Calculations on NaMgF3 (R3c, no. 161) with r2SCAN meta-GGA yield a net spin moment of 0.00 μB/atom.
Calculations on double perovskite Ba2LuSbO6 with r2SCAN meta-GGA yield a D_calc of 7.57 g/cm3, an E_compound − E_competing phases of -120 meV/atom and a cohesive energy (E_coh) of 5.75 eV atom⁻¹.
With r2SCAN meta-GGA, we obtain for RbCu4S3 (P4/mmm, no. 123) a formation energy of -0.52 eV atom⁻¹.
With r2SCAN meta-GGA, we obtain for pyrochlore Cd2Nb2O7 an atomic volume of 12.7 Å³ per atom. Experiment gives it a volume of 12.67 Å³/atom (diffraction).
With r2SCAN meta-GGA, we obtain for B2 YZn (Pm-3m, no. 221) a lowest principal value of ρe-ph at 300 K from the r2SCAN functional of 38.64 μΩ·cm, a maximum-to-minimum directional resistivity ratio from the r²SCAN functional of 1, a phonon contribution to the resistivity at 77 K (Ziman formula, r2SCAN meta-GGA) of 7.16 μΩ·cm, a temperature coefficient of resistivity (TCR) due to electron-phonon scattering at 300 K, calculated with r2SCAN of 0.351 % per K, a Drude relaxation time at 300 K (r2SCAN) of 6.2 fs and a plasma energy ħω_p (r2SCAN) of 4.52 eV.
Calculations on RuOs3Si4 (R3, no. 146) with r2SCAN meta-GGA yield an atomic volume of 13.3 Å³ per atom.
Calculations on Sc3SbN (Pm-3m, no. 221) with r2SCAN meta-GGA yield a formation energy of -1.26 eV atom⁻¹.
Calculations on Li2ZrTeO6 (R3, no. 146) with G0W0 with the Bethe-Salpeter equation (from r2SCAN) yield a G0W0-BSE energy of the first direct exciton of 5.06 eV and a calculated excitonic binding energy entering the optical bandgap of 0.94 eV.
With r2SCAN meta-GGA, we obtain for Sr2CaMgSn2 (P-4m2, no. 115) (temperature: 600, doping: 20) an n-type Nv*K* at 600 K and a carrier density of 10²⁰ cm⁻³ of 2.4, a thermoelectric power factor (PF) anisotropy ratio, best/worst axis, with electron doping optimized for the best axis (T = 600 K) of 1.1, a Fermi surface complexity factor at 600 K for a hole concentration of 10²⁰ cm⁻³ of 1.4, a p-type power factor anisotropy at 600 K (best-axis peak over worst-axis value at the same doping) of 33.3 and a two-signed S(600 K) of 130 μV/K.
With r2SCAN meta-GGA, we obtain for Na2HPO4 (Pmn21, no. 31) a largest squared coupling factor of the longitudinal thickness mode of 15.3 %, a highest longitudinal piezoelectric charge constant of 10.8 pC/N, a maximum longitudinal piezoelectric constant e33 of 0.90 C/m², a maximum e31,f of 0.36 C/m², a g33,max of 192.8 mV m/N and a maximum energy harvesting figure of merit e31,f²/ε of 3.3 GPa.
Calculations on NiP2 (R-3, no. 148) with r2SCAN meta-GGA yield an atomic volume of 16.1 Å³ per atom. Experiment gives NiP2 (C2/c) a volume of 14.50 Å³/atom (diffraction).
Calculations on trigonal SbI3 with r2SCAN meta-GGA yield an electronic part of the relative permittivity (εel) of 6.72. Experimentally, it has an electronic permittivity of 4.4 (along c).
Calculations on LaAgCdP2 (P3m1, no. 156) with r2SCAN+rVV10 yield an atomic volume of 22.2 Å³ per atom.
Calculations on SrNb3Sn5 (P6/mmm, no. 191) with r2SCAN meta-GGA yield a D_calc of 7.11 g/cm3, an E_compound − E_competing phases of 86 meV/atom, a cohesive energy (E_coh) of 4.38 eV atom⁻¹ and a DOS at the Fermi level of 0.55 per eV per atom.
Calculations on Mg3Ge (Fm-3m, no. 225) with r2SCAN meta-GGA yield a solar absorptance αs (flat surface) of 20 %, a −ε1/ε2 at 250 nm of 4.00, an optical reflectivity at a wavelength of 250 nm of 85 % and a daylight transmittance at a film thickness of 10 nm of 15 %.
Calculations on Zr3Tc3BeSi2 (P-62m, no. 189) with r2SCAN meta-GGA yield an atomic volume of 15.6 Å³ per atom.
With r2SCAN+rVV10, we obtain for K2Ge2O3 (R-3m, no. 166) an atomic volume of 18.0 Å³ per atom.
With phonons alone in r2SCAN, at 300 K, we obtain for CaH (P4/nmm, no. 129) an electron MFP at 300 K from r²SCAN of 19.4 nm.
With r2SCAN, from the optical spectrum, we obtain for Na4Bi2Te (I4/mmm, no. 139) an intraband plasma frequency of 5.19 eV.
Calculations on ScCu2Tl (Fm-3m, no. 225) with r2SCAN meta-GGA yield an atomic volume of 16.4 Å³ per atom.
Calculations on Sc2OS (R-3m) with r2SCAN meta-GGA yield an atomic volume of 14.2 Å³ per atom.
With r2SCAN meta-GGA, we obtain for Na2LiSbS4 (I-42m) an electronic part of the relative permittivity (εel) of 4.62, a wavenumber of the softest optical phonon of 45 cm-1, a maximum phonon frequency ω_max at Γ (with NAC) of 409 cm-1 and a ν(Na) for oscillation in unison with its own images of 116 cm-1.
Calculations on KSn2I5 (I4/mcm, no. 140) with r2SCAN+rVV10, averaged at 300 K yield an average hole effective mass of 1.66 m₀.
With r2SCAN+rVV10, we obtain for NbNS (Pmmn, no. 59) a D_calc of 4.45 g/cm3 and a cohesive energy (E_coh) of 5.92 eV atom⁻¹.